PBEsol run on CuAl2, (101) film, about 8 Å thick, with Zn for the outermost Cu finished: mean distance to the nearest neighbour = 2.502 Å, height between the outermost atoms = 6.300 Å, distance from a replaced site to the nearest atom of the rest of the film = 2.459 Å
SevenNet-l3i5 (machine-learned potential) run on orthorhombic NiPtFe2 (Pmmm) (remark: doubtful: it relaxed to a cell whose proportions differ from the given one's by over 8%) finished: volume = 13 Å³/atom
PBEsol run on proustite silver thioarsenite finished: volume = 20 Å³/atom [observed: volume = 20.98 Å³/atom (diffraction)]
PBE run on cubic manganese(110) surface (Fm-3m), 8.7 Å film (remark: doubtful) finished: work function = 4.3 eV [observed: Mn (I-43m): work function = 3.95 eV (mean of literature values)]
LDA run on monoclinic NiCoFe2(010) surface (Cm), 7.5 Å film (remark: doubtful: it includes the strain energy of another functional's geometry) finished: surface energy = 3.2 J/m2
HSE06@PBE run on monoclinic antimony trisulfide (C2/m) finished: calculated smallest direct gap = 1.580 eV [observed: Sb2S3 (Pnma): smallest direct gap = 1.72 eV (single crystal, direct, optical absorption)]
PBE run on beta-magnesium arsenide (P-3m1), Si atom occupying an As lattice site (Si(As)), 1 in 12 finished: calculated widest gap near the Fermi level = 0.667 eV, calculated gap between filled and empty levels = 0.000 eV [observed: undoped Mg3As2 (cubic, Ia-3): band gap = 2.6 eV]
PBEsol run on tetragonal Mn2CaGe2 (I4/mmm) finished: density of states within about 0.2 eV of the Fermi level = 0.574 states/eV per atom, spin polarisation near the Fermi level = -27.79 %, largest spin moment on one atom = 2.112 μB [observed: ordered moment = 2.67 μB (for Mn, 2 K, neutron powder diffraction)]